DFT results

| formula | symmetry | case | method | remark | highest-frequency Γ mode without LO–TO splitting [1/cm] | measured |
|---|---|---|---|---|---|---|
| Ga1 I1 O6 Pb1 | P312 | - | MACE-MPA-0 (machine-learned potential) | without LO-TO splitting | 646 | - |
| S1 Sc2 Se2 | R3m | - | r2SCAN+rVV10 | without LO-TO splitting | 335 | - |
| Cu8 Si1 | I4/mmm | - | GFN1-xTB (tight binding) | without LO-TO splitting | 184 | - |
| P1 Pt3 Sr4 | Pmm2 | - | DFT (PBEsol) | without LO-TO splitting | 327 | - |
| BaAuGa2 | Cmcm | - | DFT (PBEsol) | without LO-TO splitting | 181 | - |
| Cu2 Ga1 O4 Sc1 | P-3m1 | - | DFT (PBEsol) | without LO-TO splitting | 744 | - |
| Co1 La2 Ru3 Zn4 | P-4m2 | - | PET-OMat-S (machine-learned potential) | without LO-TO splitting | 266 | - |
| Ca1 O4 S1 | I4_1/a | at the lattice parameters of CaSeO4 | DFT (PBEsol) | without LO-TO splitting | 1051 | unstrained Ca1 O4 S1 (Cmcm): highest zone-centre phonon = 1160 cm⁻¹ (Raman) |
| V5CrMn6 | Immm | - | MACE-MPA-0 (machine-learned potential) | without LO-TO splitting | 307 | - |
| Ge1 S2 Sc4 Si1 | Cmmm | - | PET-MAD-S 1.6 (machine-learned potential) | without LO-TO splitting | 335 | - |
| Ag1 O7 Sc1 V2 | C2 | - | PET-OMat-S (machine-learned potential) | without LO-TO splitting | 879 | - |
| B2 C1 Y1 | Pmma | - | PET-OMat-S (machine-learned potential) | without LO-TO splitting | 1366 | - |